Computed values

BaNdCo2O6 in P4/mmm was studied in DFT-PBE, where its G-modulus equals 66 GPa and its elastic modulus (E) equals 174 GPa.

Within DFT-r2SCAN, tetragonal CoH₈Ti₂ in I4/mmm is found to have a V/N of 6 Å3/atom.

Within DFT-PBE, orthorhombic Hf₂Pd₂RhSi₂ in Pbam is found to have a mass density of 10.77 g/cc, a signed distance to the hull of all other phases (positive above) of 64 meV/atom, a cohesive energy per atom of 5.91 eV per atom and a D(E_F) of 0.79 per eV per atom.

orthorhombic Ge₃Hf₃Zr₂ in Cmcm was studied in DFT-r2SCAN, where its formation energy equals -0.8 eV per atom.

Within DFT-r2SCAN, hexagonal PbPdTh in P6̄2m is found to have a formation energy of -0.7 eV per atom.

orthorhombic CaFeOSe in Cmc2₁ was studied in DFT-r2SCAN, where its calculated band-gap energy equals 1.3 eV. As measured, CaFeOSe (Cmc21) has a band gap of 2.11 eV (polar orthorhombic layered polymorph (Cmc21), powder, diffuse reflectance UV-visible spectroscopy).

Within DFT-PBE, vacancy-ordered double perovskite Br₆Rb₂Ti is found to have a V/N of 35 Å3/atom.

Within DFT-r2SCAN, β-Mn2V2O7 in C2/m is found to have a calculated E_g^dir of 1.03 eV. Measurements on Mn2V2O7 (phase not stated) find a smallest direct gap of 1.75 eV (film, optical, Tauc plot).

triclinic F₅Li₂MoN in P1̄ was studied in DFT-r2SCAN, where its V/N equals 13 Å3/atom.

tetragonal AcLaNiO₄ in I4mm was studied in r2SCAN+U, where its mass density equals 8.24 g/cc and its signed distance to the hull of all other phases (positive above) equals 11 meV/atom.

Within r2SCAN+U, orthorhombic CaMoO₃ is found to have a mass density of 5.09 g/cc. In the lab, CaMoO3 (Pnma) shows a density of 5.171 g/cm³ (perovskite type, X-ray cell volume).

TmRhBi in P-62m was studied in DFT-r2SCAN, where its V/N equals 22 Å3/atom.